Calculated properties

Within GGA-PBEsol, a neutral Sc-site vacancy in orthorhombic YSc2RhAl3Si2 (Amm2) (36-atom cell) is found to have a density of states within about 0.4 eV of the Fermi level of 0.324 states/eV per atom.

NiPd7Cu2 (Amm2) was studied in GGA-PBEsol, where its density of states within about 0.4 eV of the Fermi level equals 1.290 states/eV per atom, its spin polarisation near the Fermi level equals -24.77 %, its shear modulus (Hill average) equals 61.53 GPa, its Young's modulus (Hill average) equals 167.1 GPa, its highest zone-centre vibration of the computed cell equals 236.7 cm⁻¹ and its largest spin moment on one atom equals 0.881 μB.

Within HSEsol, orthorhombic In2AsSb(1 1 0) (Pmc21) (15.4 Å film) is found to have a calculated smallest direct gap of 0.856 eV. When InAs0.50Sb0.50 (alloy, zinc blende, F-43m) is measured, the band gap is 0.11 eV (film, 5 K, magneto-infrared transmission).

tetragonal Al2S2Te (I41md) was studied in r²SCAN, where its volume equals 25.7 Å³/atom.

Nb3Co8Al (Pmmm) was studied in GGA-PBEsol (remark: doubtful: the average over energy may be far from the value at the Fermi level itself, and can even change the other way), where its density of states within about 0.4 eV of the Fermi level equals 0.790 states/eV per atom.

Within GGA-PBEsol, orthorhombic CaPtAl4(1 1 0) (Cmcm) (12.1 Å film) is found to have a surface energy of 1.37 J/m2.

Within HSE12s, tetragonal Hf4CN3(1 1 0) (P4/mmm) (4.5 Å film) (remark: doubtful) is found to have a density of states within about 0.2 eV of the Fermi level of 0.407 states/eV per atom.

tetragonal Cs2NiH4(1 0 0) (I4/mmm) (6.1 Å film) was studied in HSEsol, where its electron affinity equals 1.08 eV.

Within r²SCAN, tetragonal Mg2AgInSe4 (I-42m) is found to have a lattice constant a of 6.076 Å and a lattice constant c of 11.77 Å.

monoclinic PbCuF4(0 1 0) (C2/m) (5.7 Å film) was studied in GGA-PBEsol (remark: doubtful: the cells may differ in a second way, such as a distortion that only some of them made, so their differences needn't come from the stated change), where its surface energy equals 0.31 J/m2.

tetragonal Mo3Ge2Si4 (I4/mmm) was studied in SG4, where its elastic constant C33 equals 479.5 GPa, its elastic constant C44 equals 193.5 GPa and its Poisson's ratio (Hill average) equals 0.168.

tetragonal Mn2IrCo2NiGa2 (P-4m2) was studied in r²SCAN, where its density of states within about 0.4 eV of the Fermi level equals 0.424 states/eV per atom, its spin polarisation near the Fermi level equals 30.26 % and its largest spin moment on one atom equals 3.426 μB.

Cd incorporated on the Pb sublattice in trigonal Ba3ScPb2O9 (P-3m1) (1 in 4) was studied in GGA-PBEsol, where its substitution energy equals 2.44 eV.

Neutral interstitial Pd in hexagonal YPd2Sn (P63/mmc) (32-atom cell, from the pure elements) was studied in optB88-vdW (remark: doubtful: it includes the strain energy of another functional's geometry), where its formation energy equals -0.02 eV.

Within rVV10, a neutral Mo-site vacancy (6-fold site) in trigonal ZrMoN2 (P31m) (36-atom cell, from the pure elements) (remark: doubtful: it includes the strain energy of another functional's geometry) is found to have a formation energy of 3.25 eV.

Within DFT-LDA, Ga substituting for Zn (site 3 of 3) in SrZn11 (I41/amd) (1 in 22) is found to have a density of states within about 0.4 eV of the Fermi level of 0.216 states/eV per atom.